LiAlS3O6Cl4 (Pnma): theory against experiment

Volume: calculated: r2SCAN+rVV10 19.7 Å³/atom | lab: 21.41 Å³/atom (diffraction)